Pb6 S5 in C2/m, monoclinic by PET-OMAD-S (machine-learned potential) => bulk modulus 42 GPa
Cd3 Mg1 Te4 in I4̄2m, tetragonal by DFT-r2SCAN => ΔHf -0.69 eV atom⁻¹
Ga1 H5 K2 in P4/mmm, tetragonal by HISS => computed Eg (direct) 2.889 eV, harmonic average of the effective mass of holes over crystal directions 0.743 mₑ, GH 15.11 GPa, VRH-averaged elastic modulus E 36.74 GPa, elastic stiffness constant C11 44.16 GPa, elastic stiffness constant C12 1.40 GPa
Ag2 Cd1 Se3 Si1 Te1 in Cm, monoclinic, (100) in-plane biaxial strain of +1.5% by DFT-PBEsol (remark: without LO-TO splitting) => highest phonon wavenumber at q = 0 (without LO–TO splitting) 382 cm^-1
Hf1 Se1 in I4₁md, tetragonal by DFT-r2SCAN (remark: without LO-TO splitting) => highest phonon wavenumber at q = 0 (without LO–TO splitting) 224 cm^-1
Be1 Mg1 Se2 in I4̄2d, tetragonal by PET-OMAD-S (machine-learned potential) => GH 26.31 GPa, VRH-averaged elastic modulus E 68.68 GPa, elastic stiffness constant C11 89.24 GPa, elastic stiffness constant C12 46.95 GPa, elastic stiffness constant C13 47.40 GPa, elastic stiffness constant C33 70.68 GPa
Cu2 Ge1 Te4 Zn1 in I4̄, tetragonal, +2% strain along [100], no Poisson relaxation by SevenNet-l3i5 (machine-learned potential) (remark: without LO-TO splitting) => highest phonon wavenumber at q = 0 (without LO–TO splitting) 204 cm^-1
Fe6 Hf1 Sn3 Ti2 in Immm, orthorhombic by DFT-HSE06 => computed bandgap 1.59 eV
Mn1 O3 Si1 in R3̄, rhombohedral by DFT-PBEsol (remark: doubtful) => harmonic average of the effective mass of holes over crystal directions 4.003 mₑ
Ca2 Mg1 O3 in P3̄m1, trigonal by SG4 => harmonic average of the effective mass of holes over crystal directions 0.882 mₑ, GH 79.69 GPa, VRH-averaged elastic modulus E 196.8 GPa, elastic stiffness constant C11 221.8 GPa, elastic stiffness constant C12 78.34 GPa
α-PbBiVO₅, under 7.5 GPa pressure by r2SCANh => computed bandgap 3.49 eV
In2Al3As3Sb2 in Imm2 by DFT-PBEsol => lowest zone-center optical phonon frequency (negative if imaginary) 34.24 cm^-1
Ca1 O2 in Cmcm, orthorhombic, (001) in-plane biaxial strain of +3% by HSEsol => computed Eg (direct) 4.761 eV
Au1 Pt1 Ti1 in I4mm, tetragonal by MACE-MPA-0 (machine-learned potential) => ΔHf -0.70 eV atom⁻¹
Cd7 Sn3 in C2/m, monoclinic by DFT-PBEsol => ΔHf 0.04 eV atom⁻¹
Hf1 Pt1 Si1 in F4̄3m, cubic, under 7.5 GPa pressure by DFT-r2SCAN => average volume per atom 17.9 A^3/atom [measured: Hf1 Pt1 Si1 (Pnma) at ambient pressure: volume 15.91 Å³/atom (diffraction)]
Al3 Ga2 P1 Sb4 in R3m, rhombohedral, +3% shear deformation between [0001] and [112̄0] by optB86b-vdW (remark: doubtful: the gap is so narrow that the bands may be crossed or inverted) => computed bandgap 0.04 eV
Cr4 Ir1 Rh3 in I4/mmm, tetragonal by DFT-HSE06 => computed bandgap 0.00 eV
B5P2AsBi2 in C2 by PET-OMat-S (machine-learned potential) => average volume per atom 15.3 A^3/atom
HgZn2Se3 in C2 by DFT-r2SCAN (remark: without LO-TO splitting) => highest phonon wavenumber at q = 0 (without LO–TO splitting) 234 cm^-1
B4PAsSb2 in Amm2, +0.75% biaxial strain in the (010) plane by DFT-r2SCAN => strain energy 1.650 meV per atom, average in-plane normal stress (+ tensile, − compressive) 2.356 GPa
Ga2 Y1 Zn2 in I4/mmm, tetragonal, under 3 GPa pressure by DFT-PBEsol => density of states N(E) averaged over approximately EF ± 0.2 eV 0.237 states/eV per atom
Fe2 Nb1 Zr1 in P4/mmm, tetragonal by rMS-RPBEl => average volume per atom 15.2 A^3/atom
CdGa4P4Se in R3m, +3.6% shear strain between [1-100] and [11-20] by DFT-HSE06 => computed bandgap 1.95 eV